Computed values

## trigonal Cd1 H2 O2 (space group P-3m1)
r²SCAN+D4 results
atomic volume: 9.8 Å³ per atom
experimental value: Cd1 H2 O2 (Cm): volume 9.85 Å³/atom (diffraction)

## orthorhombic Au3 Cu3 Sn2 (space group Amm2), -3% uniaxial strain along [010]
DFT (r2SCAN) results
longest Sn bond length in the first coordination shell: 3.303 Å
average transverse strain: 1.264 %